Relaxed structures from a DFT study of Na on Ta's site in Ta3N5 (Cmcm)

They can include metastable forms and reference structures, such as a clean host or a free molecule. Learned potentials proposed many of the starting structures, and made any amorphous part.

A periodic cell (N100NaTa59, charge -2), relaxed in r2SCAN with forces of up to 0.34 eV/Å left:
160
Lattice="5.8084 -5.1308 10.2984 5.8084 -5.1308 -10.2984 13.553 5.1308 0" pbc="T T T"
Ta 15.506 -1.359 -9.668
N 13.563 -1.975 -9.553
N 19.362 -0.052 -8.369
Ta 9.692 -3.057 -7.728
Ta 13.567 -3.095 -7.728
N 11.632 -2.379 -7.728
N 15.468 -2.396 -7.728
N 19.359 -0.037 -7.054
N 9.667 -4.634 -6.39
N 13.557 -4.646 -6.387
N 15.506 0.5 -6.379
N 9.713 -1.98 -5.86
N 13.562 -1.975 -5.903
N 17.409 -2.011 -5.916
N 21.32 -2.007 -5.919
Ta 9.672 -6.49 -5.796
Ta 7.724 -1.412 -5.833
Ta 11.628 -1.367 -5.761
Ta 15.504 -1.36 -5.786
N 5.807 -2.017 -5.716
Ta 19.362 -1.367 -5.737
Ta 17.427 -3.76 -4.555
Ta 9.71 -3.748 -4.552
Ta 13.571 -3.753 -4.545
Ta 15.468 1.377 -4.537
N 3.831 -3.174 -4.355
N 7.786 -3.174 -4.366
N 11.643 -3.162 -4.376
N 15.495 -3.161 -4.384
N 19.362 -3.172 -4.395
Ta 5.809 -3.579 -4.336
N 13.537 1.995 -4.348
N 19.354 -0.408 -4.009
N 9.701 -5.608 -3.947
N 13.589 -5.609 -3.943
N 7.822 -0.484 -3.911
N 11.638 -0.479 -3.918
N 15.46 -0.481 -3.93
N 11.624 -7.778 -2.574
Ta 9.612 -7.103 -2.591
Ta 13.64 -7.114 -2.582
N 9.713 -2.684 -2.568
N 13.568 -2.704 -2.574
N 17.424 -2.679 -2.591
N 21.269 -2.658 -2.602
N 5.816 -2.648 -2.585
Ta 3.801 -1.97 -2.567
Ta 7.834 -1.981 -2.574
Ta 11.651 -2.016 -2.562
Ta 15.489 -2.005 -2.581
Ta 19.34 -1.969 -2.592
N 11.616 2.453 -2.564
N 15.459 2.473 -2.553
Ta 13.531 3.165 -2.556
N 9.606 -5.607 -1.247
N 13.632 -5.615 -1.247
N 17.447 -5.61 -1.238
N 21.269 -5.612 -1.227
N 3.892 -0.477 -1.211
N 7.783 -0.477 -1.214
N 11.643 -0.49 -1.224
N 15.487 -0.482 -1.228
N 19.344 -0.455 -1.249
Ta 11.617 -8.712 -0.824
N 9.641 -8.304 -0.802
N 13.593 -8.305 -0.792
N 3.881 -3.163 -0.778
N 7.748 -3.161 -0.768
N 11.626 -3.185 -0.766
N 15.495 -3.168 -0.769
N 19.346 -3.139 -0.807
N 9.687 1.97 -0.771
N 13.553 1.963 -0.757
Ta 9.683 -3.791 -0.618
Ta 13.564 -3.797 -0.622
Ta 17.424 -3.763 -0.63
Ta 21.276 -3.756 -0.62
Ta 5.811 -3.745 -0.587
Ta 7.762 1.378 -0.612
Ta 11.62 1.372 -0.601
Ta 15.493 1.376 -0.599
N 11.615 -7.147 0.555
Ta 17.438 -6.498 0.606
Ta 3.864 -1.358 0.638
Ta 7.76 -1.368 0.623
Ta 11.621 -1.382 0.609
Ta 15.491 -1.379 0.606
Ta 19.36 -1.371 0.596
Ta 13.555 3.773 0.596
N 15.521 -7.111 0.702
Ta 9.701 -6.542 0.672
Ta 13.532 -6.543 0.675
N 17.427 -1.981 0.75
N 21.266 -1.98 0.697
N 5.819 -1.966 0.755
N 9.688 -1.978 0.76
N 13.559 -1.974 0.764
N 11.601 3.122 0.761
N 15.513 3.126 0.762
N 9.724 -4.66 1.219
N 13.515 -4.66 1.218
N 5.809 -4.644 1.22
N 17.444 -4.644 1.218
N 21.315 -4.629 1.223
N 3.861 0.497 1.232
N 7.747 0.485 1.23
N 11.566 0.457 1.22
N 15.543 0.459 1.22
Na 11.614 -8.18 2.565
N 9.528 -7.337 2.57
N 13.702 -7.343 2.57
Ta 5.806 -3.099 2.569
Ta 9.693 -3.127 2.57
Ta 13.55 -3.128 2.57
Ta 17.426 -3.111 2.571
Ta 21.29 -3.061 2.571
N 15.497 -2.455 2.571
N 3.904 -2.403 2.571
N 7.756 -2.433 2.57
N 11.622 -2.445 2.571
N 19.354 -2.377 2.571
Ta 11.634 1.995 2.571
Ta 15.469 1.998 2.571
N 13.555 2.425 2.572
N 9.725 -4.66 3.921
N 13.517 -4.66 3.923
N 5.81 -4.644 3.921
N 17.445 -4.643 3.925
N 11.568 0.456 3.922
N 15.541 0.459 3.922
N 5.819 -1.964 4.385
N 9.687 -1.98 4.38
N 13.559 -1.975 4.378
N 17.427 -1.98 4.393
N 21.266 -1.98 4.445
Ta 9.702 -6.541 4.468
Ta 7.759 -1.367 4.519
Ta 11.62 -1.383 4.532
Ta 15.491 -1.379 4.537
Ta 19.36 -1.372 4.549
Ta 5.813 -3.746 5.725
Ta 15.496 1.374 5.742
Ta 9.684 -3.792 5.758
Ta 13.565 -3.796 5.763
Ta 17.426 -3.762 5.771
N 3.883 -3.163 5.92
N 7.748 -3.161 5.91
N 11.627 -3.186 5.908
N 15.496 -3.168 5.911
N 9.607 -5.607 6.387
N 11.639 -0.491 6.366
N 15.489 -0.483 6.37
N 19.346 -0.453 6.392
N 9.713 -2.684 7.709
N 13.567 -2.704 7.716
Ta 11.65 -2.016 7.704
Ta 15.489 -2.006 7.724
N 19.353 -0.408 9.155
N 11.642 -3.163 9.517
Ta 9.709 -3.748 9.692

A periodic cell (N100NaTa59, charge -1, atomic moments summing to 0.7 μB), relaxed in r2SCAN with forces of up to 0.59 eV/Å left:
160
Lattice="5.8084 -5.1308 10.2984 5.8084 -5.1308 -10.2984 13.553 5.1308 0" pbc="T T T"
Ta 15.48 -1.346 -9.692
N 13.553 -1.962 -9.541
N 5.808 -4.741 -9.16
Ta 9.682 -3.057 -7.713
Ta 13.534 -3.104 -7.724
N 11.623 -2.382 -7.72
N 15.465 -2.441 -7.742
Na 5.831 -3.27 -7.595
N 9.674 -4.637 -6.381
N 13.538 -4.646 -6.384
N 15.529 0.49 -6.372
N 17.387 -2.005 -5.952
N 21.344 -1.999 -5.962
Ta 19.362 -1.593 -5.988
N 5.809 -4.864 -5.903
N 13.56 -1.968 -5.906
Ta 9.694 -6.475 -5.776
N 9.715 -1.994 -5.843
Ta 7.731 -1.385 -5.824
Ta 15.483 -1.351 -5.769
N 5.813 -1.907 -5.668
Ta 11.617 -1.37 -5.749
Ta 17.4 -3.757 -4.562
Ta 9.694 -3.753 -4.522
Ta 13.552 -3.77 -4.54
Ta 5.812 -3.603 -4.501
Ta 15.478 1.379 -4.515
N 11.639 -3.167 -4.374
N 15.497 -3.18 -4.393
N 19.365 -3.02 -4.444
N 13.533 1.962 -4.392
N 3.842 -3.143 -4.339
N 7.781 -3.145 -4.341
N 9.695 -5.633 -3.945
N 13.55 -5.616 -3.94
N 7.852 -0.455 -3.899
N 11.631 -0.48 -3.914
N 15.486 -0.5 -3.928
N 19.366 -0.2 -3.098
N 11.615 -7.805 -2.622
Ta 9.704 -7.159 -2.558
Ta 13.553 -7.142 -2.556
N 17.431 -2.763 -2.58
N 21.298 -2.767 -2.579
N 9.715 -2.706 -2.571
N 13.573 -2.701 -2.58
Ta 19.367 -2.147 -2.55
Ta 3.854 -1.969 -2.579
Ta 7.793 -1.97 -2.582
Ta 11.634 -2.028 -2.567
Ta 15.485 -2.039 -2.581
N 11.595 2.432 -2.576
N 15.469 2.418 -2.569
N 5.818 -2.522 -2.519
Ta 13.538 3.108 -2.547
N 19.369 -0.238 -1.731
N 9.626 -5.624 -1.249
N 13.607 -5.615 -1.249
N 17.455 -5.595 -1.233
N 21.253 -5.591 -1.224
N 3.859 -0.461 -1.201
N 7.792 -0.458 -1.203
N 11.617 -0.493 -1.231
N 15.503 -0.499 -1.239
N 9.684 -8.301 -0.761
N 13.555 -8.288 -0.765
N 3.855 -3.156 -0.776
N 11.63 -3.176 -0.759
N 15.491 -3.17 -0.758
N 7.78 -3.139 -0.761
N 13.541 1.927 -0.783
N 9.674 1.984 -0.773
N 19.35 -3.043 -0.69
Ta 15.493 1.366 -0.653
Ta 9.689 -3.804 -0.631
Ta 13.557 -3.812 -0.617
Ta 17.403 -3.76 -0.602
Ta 21.329 -3.736 -0.588
Ta 5.818 -3.562 -0.577
Ta 7.745 1.392 -0.613
Ta 11.6 1.364 -0.64
Ta 11.626 -8.91 -0.51
N 11.624 -7.032 0.613
Ta 17.419 -6.502 0.609
Ta 11.623 -1.386 0.602
Ta 15.475 -1.378 0.598
Ta 3.851 -1.325 0.615
Ta 7.789 -1.349 0.619
Ta 13.545 3.749 0.567
N 15.518 -7.122 0.717
Ta 9.749 -6.529 0.694
Ta 13.506 -6.54 0.697
N 5.816 -1.958 0.733
N 21.297 -1.977 0.733
N 11.597 3.144 0.744
N 15.497 3.147 0.747
N 9.692 -1.955 0.77
N 13.555 -1.956 0.77
N 17.401 -1.966 0.772
Ta 19.369 -1.495 0.821
N 5.82 -4.689 1.071
N 9.723 -4.637 1.217
N 13.534 -4.64 1.22
N 17.406 -4.648 1.23
N 21.343 -4.64 1.239
N 3.849 0.499 1.246
N 7.732 0.495 1.234
N 11.575 0.468 1.208
N 15.506 0.468 1.205
N 3.907 -2.478 2.535
Ta 11.54 1.985 2.521
Ta 15.565 1.979 2.52
N 13.55 2.639 2.524
N 9.575 -7.369 2.6
N 13.693 -7.341 2.595
Ta 5.828 -3.163 2.591
Ta 9.686 -3.125 2.57
Ta 13.528 -3.125 2.572
Ta 17.352 -3.13 2.594
Ta 21.363 -3.08 2.603
N 7.743 -2.456 2.557
N 15.473 -2.456 2.58
N 11.615 -2.43 2.575
N 19.355 -2.409 2.567
N 5.826 -4.67 3.888
N 9.711 -4.639 3.93
N 13.521 -4.637 3.933
N 17.395 -4.648 3.928
N 11.599 0.471 3.907
N 15.51 0.471 3.909
N 5.811 -1.985 4.349
N 9.679 -1.952 4.375
N 13.552 -1.95 4.376
N 17.42 -1.972 4.379
N 21.265 -1.995 4.437
Ta 9.706 -6.513 4.485
Ta 7.756 -1.369 4.528
Ta 11.618 -1.375 4.527
Ta 15.475 -1.37 4.541
Ta 19.357 -1.378 4.59
Ta 15.532 1.385 5.74
Ta 9.675 -3.772 5.772
Ta 13.561 -3.777 5.772
Ta 17.419 -3.763 5.779
Ta 5.823 -3.742 5.769
N 3.876 -3.18 5.893
N 7.748 -3.151 5.89
N 11.619 -3.16 5.91
N 15.487 -3.139 5.91
N 9.583 -5.586 6.394
N 11.648 -0.468 6.367
N 15.464 -0.459 6.37
N 19.353 -0.469 6.359
N 9.683 -2.687 7.724
N 13.553 -2.681 7.723
Ta 11.62 -2.013 7.712
Ta 15.471 -1.998 7.723
N 19.359 -0.495 9.004
N 11.627 -3.15 9.518
Ta 9.678 -3.724 9.693

A periodic cell (N100NaTa59), relaxed in r2SCAN with forces of up to 0.64 eV/Å left:
160
Lattice="5.8084 -5.1308 10.2984 5.8084 -5.1308 -10.2984 13.553 5.1308 0" pbc="T T T"
Ta 15.487 -1.353 -9.679
N 5.812 -4.863 -9.583
N 13.564 -1.967 -9.544
Ta 9.684 -3.055 -7.738
Ta 13.536 -3.099 -7.73
N 11.624 -2.379 -7.729
N 15.467 -2.436 -7.705
N 9.642 -4.627 -6.401
N 13.554 -4.631 -6.389
N 15.541 0.489 -6.391
N 5.8 -4.738 -6.301
N 9.71 -1.999 -5.864
N 13.551 -1.969 -5.907
N 17.402 -1.987 -5.891
N 21.301 -1.985 -5.89
Ta 9.637 -6.438 -5.776
N 5.815 -1.903 -5.766
Ta 7.698 -1.409 -5.843
Ta 11.608 -1.377 -5.759
Ta 15.477 -1.352 -5.757
Ta 19.348 -1.382 -5.71
Ta 5.817 -3.78 -4.645
Ta 15.527 1.39 -4.577
Ta 17.404 -3.767 -4.507
Ta 9.675 -3.72 -4.536
Ta 13.554 -3.736 -4.532
N 3.876 -3.174 -4.388
N 7.743 -3.158 -4.385
N 11.627 -3.151 -4.369
N 19.344 -3.207 -4.36
N 15.481 -3.14 -4.378
N 9.655 -5.598 -3.955
N 13.61 -5.593 -3.952
N 7.8 -0.486 -3.899
N 11.651 -0.464 -3.916
N 15.438 -0.456 -3.926
N 19.36 -0.492 -3.863
N 11.626 -7.648 -2.623
Ta 9.652 -7.098 -2.568
Ta 13.609 -7.098 -2.564
N 9.683 -2.695 -2.576
N 13.551 -2.685 -2.575
N 17.399 -2.697 -2.572
N 21.269 -2.71 -2.58
Ta 3.904 -2.034 -2.592
Ta 7.744 -2.012 -2.594
Ta 11.62 -2.011 -2.562
Ta 15.471 -1.994 -2.576
Ta 19.343 -2.019 -2.607
N 11.627 2.38 -2.569
N 15.487 2.379 -2.57
Ta 13.561 2.923 -2.599
N 5.809 -2.675 -2.523
N 9.58 -5.587 -1.241
N 13.662 -5.585 -1.247
N 17.442 -5.61 -1.236
N 21.294 -5.632 -1.224
N 3.885 -0.505 -1.206
N 7.745 -0.487 -1.209
N 11.648 -0.469 -1.217
N 15.459 -0.458 -1.221
N 19.348 -0.468 -1.211
N 9.647 -8.284 -0.818
N 13.596 -8.284 -0.815
N 11.616 -3.158 -0.76
N 19.337 -3.167 -0.757
N 15.482 -3.134 -0.761
N 9.69 1.95 -0.756
N 3.876 -3.179 -0.746
N 7.746 -3.15 -0.74
N 13.558 2.096 -0.699
Ta 11.623 -8.636 -0.603
Ta 9.671 -3.767 -0.627
Ta 13.558 -3.773 -0.626
Ta 17.411 -3.763 -0.635
Ta 21.281 -3.756 -0.64
Ta 5.823 -3.742 -0.628
Ta 7.745 1.359 -0.609
Ta 11.587 1.365 -0.573
Ta 15.537 1.378 -0.575
N 11.622 -7.008 0.546
Ta 17.431 -6.501 0.597
Ta 7.758 -1.369 0.621
Ta 11.617 -1.381 0.625
Ta 15.473 -1.375 0.606
Ta 19.352 -1.38 0.551
Ta 3.884 -1.342 0.627
N 15.527 -7.123 0.688
Ta 9.68 -6.494 0.674
Ta 13.566 -6.498 0.687
N 21.265 -1.992 0.706
N 5.811 -1.989 0.798
N 9.677 -1.957 0.776
N 13.55 -1.952 0.775
N 17.417 -1.972 0.768
N 11.582 3.126 0.803
N 15.537 3.132 0.815
Ta 13.555 3.54 0.84
N 17.392 -4.65 1.218
N 9.695 -4.634 1.223
N 13.537 -4.63 1.219
N 21.337 -4.642 1.218
N 3.876 0.495 1.23
N 7.729 0.485 1.234
N 11.592 0.469 1.245
N 15.518 0.469 1.244
N 5.824 -4.673 1.266
Na 11.641 -8.398 2.446
N 9.573 -7.371 2.547
Ta 5.827 -3.172 2.536
Ta 17.346 -3.135 2.546
Ta 21.366 -3.088 2.539
N 13.697 -7.337 2.554
Ta 9.684 -3.124 2.585
Ta 13.526 -3.121 2.584
N 3.908 -2.481 2.62
N 7.74 -2.456 2.598
N 15.472 -2.455 2.569
N 11.613 -2.427 2.577
N 19.355 -2.422 2.563
Ta 11.544 1.986 2.633
Ta 15.563 1.976 2.632
N 13.552 2.641 2.631
N 17.398 -4.652 3.916
N 9.731 -4.637 3.932
N 13.532 -4.64 3.929
N 11.578 0.469 3.942
N 15.496 0.467 3.946
N 5.818 -4.685 4.106
Ta 19.369 -1.503 4.291
N 9.695 -1.956 4.385
N 13.556 -1.956 4.382
N 17.403 -1.964 4.371
N 21.294 -1.973 4.413
N 5.814 -1.926 4.413
Ta 9.749 -6.528 4.455
Ta 11.627 -1.383 4.549
Ta 7.809 -1.331 4.52
Ta 15.476 -1.379 4.55
Ta 17.4 -3.768 5.737
Ta 5.818 -3.469 5.678
Ta 9.697 -3.808 5.782
Ta 13.559 -3.814 5.766
N 19.351 -3.04 5.829
Ta 15.486 1.36 5.804
N 3.854 -3.183 5.939
N 7.782 -3.163 5.921
N 11.635 -3.176 5.909
N 15.495 -3.172 5.908
N 9.631 -5.628 6.398
N 11.615 -0.492 6.381
N 15.505 -0.503 6.39
N 19.369 -0.211 6.964
N 9.721 -2.703 7.719
N 13.574 -2.701 7.729
Ta 11.636 -2.027 7.715
Ta 15.479 -2.045 7.731
N 19.372 -0.19 8.225
N 11.643 -3.167 9.524
Ta 9.704 -3.756 9.668

A periodic cell (N50NaTa29), relaxed in r2SCAN with forces of up to 1.07 eV/Å left:
80
Lattice="0 -10.2616 0 0 0 10.2984 -9.6807 -5.1308 0" pbc="T T T"
N -9.659 -12.18 0.602
Ta -3.861 -11.625 0.592
Ta -5.764 -6.494 0.593
N -5.763 -12.265 0.704
Ta -7.714 -11.672 0.693
N -3.868 -7.141 0.693
Ta -1.912 -6.538 0.699
N -9.656 -15.137 0.787
N -7.679 -7.139 0.776
Ta -9.652 -6.732 0.773
N -1.95 -2.002 0.778
N -7.68 -9.798 1.229
N -3.848 -9.789 1.216
N -5.798 -4.658 1.213
N -1.949 -4.665 1.228
Na -9.665 -13.706 2.569
N -7.617 -12.543 2.565
Ta -7.593 -8.286 2.564
Ta -3.828 -8.245 2.567
N -9.654 -7.623 2.566
N -5.745 -7.564 2.565
N -2.032 -7.403 2.566
Ta -5.821 -3.114 2.565
Ta -2.05 -3.15 2.563
N -3.889 -2.444 2.564
N -7.683 -9.799 3.902
N -3.844 -9.79 3.917
N -5.795 -4.659 3.921
N -1.936 -4.663 3.905
N -9.652 -15.141 4.356
N -5.764 -12.265 4.425
Ta -7.716 -11.673 4.438
N -7.681 -7.141 4.354
N -3.87 -7.139 4.435
Ta -9.654 -6.735 4.364
Ta -1.913 -6.535 4.434
N -1.951 -2.002 4.353
N -9.661 -12.183 4.529
Ta -3.862 -11.627 4.541
Ta -5.768 -6.495 4.541
Ta -9.665 -13.78 5.696
Ta -7.672 -8.939 5.74
Ta -1.965 -3.806 5.742
Ta -3.852 -8.897 5.758
Ta -5.792 -3.768 5.765
N -7.691 -13.422 5.93
N -5.789 -8.317 5.919
N -1.942 -8.298 5.939
N -9.654 -8.234 5.85
N -3.845 -3.188 5.914
N -3.834 -10.764 6.37
N -7.67 -10.739 6.361
N -5.804 -5.632 6.372
N -1.977 -5.606 6.362
N -9.657 -5.365 7.087
N -5.758 -12.963 7.716
N -9.656 -12.8 7.716
Ta -7.692 -12.238 7.716
N -7.723 -7.892 7.715
N -3.872 -7.835 7.716
Ta -9.647 -7.375 7.715
Ta -5.767 -7.174 7.715
Ta -1.925 -7.104 7.717
N -1.907 -2.743 7.714
Ta -3.848 -2.04 7.716
N -9.63 -5.368 8.35
N -3.832 -10.764 9.058
N -7.664 -10.738 9.067
N -5.797 -5.632 9.056
N -1.967 -5.606 9.069
N -7.692 -13.423 9.502
N -5.79 -8.316 9.514
N -1.942 -8.302 9.493
N -3.845 -3.19 9.518
N -9.655 -8.23 9.58
Ta -9.665 -13.782 9.74
Ta -7.674 -8.937 9.687
Ta -3.854 -8.897 9.669
Ta -5.793 -3.77 9.663
Ta -1.967 -3.805 9.689

A periodic cell (N100NaTa59), relaxed in r2SCAN with forces of up to 0.65 eV/Å left:
160
Lattice="5.8084 -5.1308 10.2984 5.8084 -5.1308 -10.2984 13.553 5.1308 0" pbc="T T T"
Ta 15.478 -1.353 -9.69
N 13.551 -1.969 -9.54
N 5.797 -4.74 -9.148
Ta 9.684 -3.056 -7.71
Ta 13.536 -3.101 -7.717
N 11.624 -2.38 -7.718
N 15.466 -2.437 -7.742
Na 5.833 -3.271 -7.595
N 9.683 -4.637 -6.379
N 13.537 -4.647 -6.383
N 15.529 0.487 -6.365
N 17.39 -2.006 -5.952
N 21.344 -1.999 -5.964
Ta 19.363 -1.593 -5.99
N 5.813 -4.865 -5.865
N 13.563 -1.968 -5.903
Ta 9.692 -6.475 -5.776
N 9.717 -1.994 -5.837
Ta 7.757 -1.368 -5.836
Ta 15.487 -1.355 -5.768
N 5.814 -1.879 -5.696
Ta 11.621 -1.371 -5.745
Ta 17.397 -3.766 -4.576
Ta 9.704 -3.757 -4.519
Ta 13.554 -3.773 -4.539
Ta 5.814 -3.506 -4.547
Ta 15.473 1.374 -4.509
N 11.643 -3.168 -4.373
N 15.499 -3.182 -4.392
N 19.367 -3.034 -4.448
N 13.53 1.963 -4.39
N 3.839 -3.154 -4.332
N 7.787 -3.154 -4.334
N 9.692 -5.636 -3.943
N 13.552 -5.618 -3.94
N 7.854 -0.455 -3.903
N 11.632 -0.48 -3.912
N 15.487 -0.503 -3.924
N 19.362 -0.19 -3.075
N 11.617 -7.805 -2.627
Ta 9.712 -7.166 -2.557
Ta 13.553 -7.143 -2.554
N 17.436 -2.752 -2.579
N 21.295 -2.752 -2.578
N 9.721 -2.704 -2.57
N 13.574 -2.703 -2.579
Ta 3.843 -1.967 -2.582
Ta 7.802 -1.968 -2.585
Ta 11.636 -2.028 -2.565
Ta 15.479 -2.046 -2.58
N 11.592 2.433 -2.576
N 15.462 2.419 -2.569
N 5.818 -2.519 -2.526
Ta 19.369 -2.209 -2.548
Ta 13.536 3.112 -2.539
N 19.376 -0.211 -1.815
N 9.631 -5.629 -1.249
N 13.609 -5.618 -1.249
N 17.459 -5.596 -1.232
N 21.244 -5.588 -1.223
N 3.847 -0.469 -1.193
N 7.803 -0.464 -1.196
N 11.617 -0.494 -1.23
N 15.503 -0.504 -1.239
N 9.683 -8.304 -0.76
N 13.552 -8.29 -0.764
N 3.854 -3.184 -0.789
N 7.784 -3.162 -0.771
N 11.636 -3.176 -0.759
N 15.495 -3.173 -0.758
N 13.535 1.922 -0.788
N 9.672 1.99 -0.77
N 19.351 -3.04 -0.677
Ta 15.484 1.359 -0.655
Ta 9.698 -3.809 -0.633
Ta 13.559 -3.816 -0.616
Ta 17.399 -3.769 -0.587
Ta 21.334 -3.742 -0.57
Ta 7.745 1.393 -0.617
Ta 11.596 1.363 -0.641
Ta 11.625 -8.911 -0.505
Ta 5.819 -3.468 -0.528
N 11.625 -7.034 0.614
Ta 17.417 -6.509 0.612
Ta 11.629 -1.384 0.601
Ta 15.477 -1.38 0.601
Ta 3.83 -1.309 0.629
Ta 7.809 -1.333 0.63
Ta 13.539 3.748 0.561
N 15.519 -7.131 0.715
Ta 9.75 -6.528 0.694
Ta 13.507 -6.541 0.694
N 21.295 -1.973 0.738
N 5.815 -1.929 0.738
N 11.594 3.142 0.742
N 15.494 3.145 0.741
N 9.696 -1.957 0.765
N 13.556 -1.957 0.768
N 17.404 -1.964 0.778
Ta 19.37 -1.504 0.861
N 5.819 -4.685 1.044
N 17.397 -4.653 1.234
N 9.731 -4.637 1.217
N 13.532 -4.64 1.221
N 21.349 -4.643 1.242
N 7.745 0.498 1.24
N 11.578 0.468 1.208
N 15.496 0.466 1.203
N 3.836 0.503 1.252
N 3.908 -2.482 2.531
Ta 11.543 1.986 2.517
Ta 15.562 1.976 2.518
N 13.551 2.64 2.518
N 9.575 -7.372 2.602
N 13.695 -7.34 2.595
Ta 5.828 -3.174 2.615
Ta 9.684 -3.124 2.565
Ta 13.526 -3.123 2.566
Ta 17.346 -3.137 2.604
Ta 21.368 -3.089 2.611
N 7.74 -2.457 2.552
N 15.472 -2.455 2.581
N 11.613 -2.428 2.574
N 19.356 -2.425 2.588
N 5.826 -4.676 3.885
N 17.392 -4.651 3.933
N 9.694 -4.634 3.926
N 13.537 -4.631 3.93
N 11.592 0.468 3.905
N 15.517 0.468 3.907
N 5.811 -1.989 4.352
N 9.677 -1.958 4.375
N 13.55 -1.954 4.375
N 17.417 -1.974 4.382
N 21.266 -1.993 4.442
Ta 9.681 -6.495 4.475
Ta 7.757 -1.37 4.529
Ta 11.617 -1.382 4.524
Ta 15.473 -1.375 4.544
Ta 19.352 -1.383 4.6
Ta 15.537 1.377 5.726
Ta 9.672 -3.769 5.777
Ta 13.56 -3.774 5.776
Ta 17.413 -3.763 5.785
Ta 5.824 -3.744 5.776
N 3.876 -3.18 5.895
N 7.747 -3.151 5.891
N 11.617 -3.16 5.909
N 15.482 -3.135 5.911
N 9.583 -5.588 6.391
N 11.649 -0.47 6.367
N 15.459 -0.458 6.372
N 19.349 -0.47 6.361
N 9.683 -2.695 7.726
N 13.552 -2.685 7.725
Ta 11.62 -2.012 7.712
Ta 15.473 -1.995 7.726
N 19.362 -0.491 9.011
N 11.627 -3.152 9.519
Ta 9.674 -3.722 9.687

A periodic cell (N100NaTa59, charge -1, atomic moments summing to 0.7 μB), relaxed in r2SCAN with forces of up to 0.43 eV/Å left:
160
Lattice="5.8084 -5.1308 10.2984 5.8084 -5.1308 -10.2984 13.553 5.1308 0" pbc="T T T"
Ta 15.491 -1.352 -9.661
N 13.561 -1.971 -9.543
N 19.346 0.006 -8.425
Ta 9.692 -3.052 -7.716
Ta 13.562 -3.094 -7.717
N 11.63 -2.375 -7.718
N 15.468 -2.398 -7.719
N 19.355 -0.111 -7.167
N 9.667 -4.63 -6.379
N 13.555 -4.644 -6.379
N 15.507 0.507 -6.367
N 13.561 -1.97 -5.895
N 17.417 -1.982 -5.923
N 21.309 -1.976 -5.924
Ta 9.677 -6.481 -5.786
N 9.713 -1.979 -5.847
Ta 7.72 -1.408 -5.818
Ta 11.625 -1.363 -5.752
Ta 15.496 -1.352 -5.778
N 5.806 -2.018 -5.694
Ta 19.361 -1.39 -5.73
Ta 13.572 -3.752 -4.538
Ta 17.428 -3.763 -4.542
Ta 9.709 -3.743 -4.54
Ta 15.472 1.38 -4.526
N 7.783 -3.174 -4.352
N 11.644 -3.161 -4.37
N 15.5 -3.156 -4.388
N 19.362 -3.148 -4.415
Ta 5.81 -3.573 -4.297
N 3.832 -3.174 -4.341
N 13.535 2 -4.34
N 19.352 -0.403 -4.005
N 9.701 -5.608 -3.939
N 13.589 -5.607 -3.933
N 7.831 -0.475 -3.896
N 11.639 -0.476 -3.907
N 15.458 -0.479 -3.923
N 11.619 -7.782 -2.559
Ta 9.606 -7.098 -2.581
Ta 13.639 -7.11 -2.572
N 9.714 -2.681 -2.56
N 13.572 -2.705 -2.571
N 17.43 -2.68 -2.59
N 21.264 -2.653 -2.597
N 5.814 -2.635 -2.563
Ta 3.798 -1.961 -2.556
Ta 7.836 -1.976 -2.561
Ta 11.653 -2.021 -2.559
Ta 15.493 -2.011 -2.581
Ta 19.338 -1.957 -2.587
N 11.615 2.457 -2.552
Ta 13.525 3.168 -2.586
N 15.455 2.484 -2.54
N 9.595 -5.605 -1.239
N 13.639 -5.611 -1.239
N 17.446 -5.605 -1.228
N 21.261 -5.61 -1.215
N 3.894 -0.475 -1.196
N 7.783 -0.475 -1.201
N 11.633 -0.493 -1.221
N 15.498 -0.484 -1.228
N 19.346 -0.449 -1.244
Ta 11.614 -8.702 -0.817
N 9.638 -8.309 -0.792
N 13.589 -8.31 -0.781
N 3.882 -3.163 -0.765
N 7.75 -3.158 -0.755
N 11.629 -3.181 -0.758
N 15.498 -3.16 -0.76
N 19.344 -3.129 -0.797
N 9.682 1.971 -0.761
N 13.552 1.95 -0.74
Ta 9.683 -3.789 -0.607
Ta 13.567 -3.794 -0.613
Ta 17.426 -3.759 -0.619
Ta 21.273 -3.751 -0.608
Ta 5.817 -3.742 -0.573
Ta 7.755 1.379 -0.6
Ta 11.597 1.354 -0.603
Ta 15.517 1.357 -0.603
Ta 13.553 3.645 0.531
N 11.613 -7.148 0.56
Ta 17.434 -6.493 0.616
Ta 7.764 -1.365 0.635
Ta 11.622 -1.39 0.62
Ta 15.492 -1.386 0.615
Ta 19.359 -1.371 0.602
Ta 3.875 -1.35 0.649
N 15.522 -7.111 0.711
Ta 9.701 -6.54 0.684
Ta 13.53 -6.541 0.689
N 21.263 -1.981 0.707
N 5.82 -1.96 0.767
N 9.688 -1.977 0.774
N 13.561 -1.97 0.775
N 17.428 -1.979 0.76
N 11.6 3.135 0.769
N 15.508 3.146 0.773
N 9.73 -4.657 1.227
N 13.515 -4.656 1.226
N 5.812 -4.642 1.23
N 17.443 -4.639 1.227
N 21.311 -4.626 1.233
N 3.861 0.501 1.245
N 7.746 0.488 1.24
N 11.561 0.457 1.219
N 15.546 0.462 1.217
N 13.554 2.412 2.549
Na 11.615 -8.173 2.599
N 9.53 -7.333 2.583
N 13.699 -7.337 2.583
Ta 5.809 -3.099 2.579
Ta 9.694 -3.126 2.581
Ta 13.549 -3.126 2.581
Ta 17.426 -3.107 2.581
Ta 21.289 -3.055 2.583
N 3.902 -2.405 2.58
N 7.756 -2.436 2.581
N 11.623 -2.438 2.581
N 15.498 -2.447 2.58
N 19.354 -2.366 2.582
Ta 11.625 1.983 2.579
Ta 15.476 1.987 2.579
N 9.73 -4.654 3.937
N 13.51 -4.654 3.937
N 5.811 -4.642 3.934
N 17.439 -4.639 3.935
N 11.569 0.462 3.934
N 15.54 0.468 3.936
N 5.818 -1.963 4.395
N 9.687 -1.974 4.388
N 13.56 -1.967 4.384
N 17.425 -1.976 4.403
Ta 9.704 -6.537 4.483
N 21.265 -1.978 4.458
Ta 7.762 -1.364 4.528
Ta 11.622 -1.384 4.542
Ta 15.489 -1.379 4.546
Ta 19.358 -1.373 4.545
Ta 5.81 -3.736 5.731
Ta 9.681 -3.784 5.77
Ta 13.562 -3.791 5.775
Ta 17.419 -3.762 5.78
Ta 15.498 1.373 5.755
N 3.877 -3.159 5.922
N 7.744 -3.159 5.919
N 11.625 -3.174 5.918
N 15.494 -3.157 5.918
N 9.596 -5.599 6.402
N 11.646 -0.482 6.378
N 15.481 -0.473 6.383
N 19.338 -0.449 6.406
N 9.71 -2.676 7.722
N 13.566 -2.698 7.729
Ta 11.651 -2.012 7.719
Ta 15.485 -2.001 7.735
N 19.349 -0.416 9.196
N 11.64 -3.159 9.527
Ta 9.707 -3.743 9.704
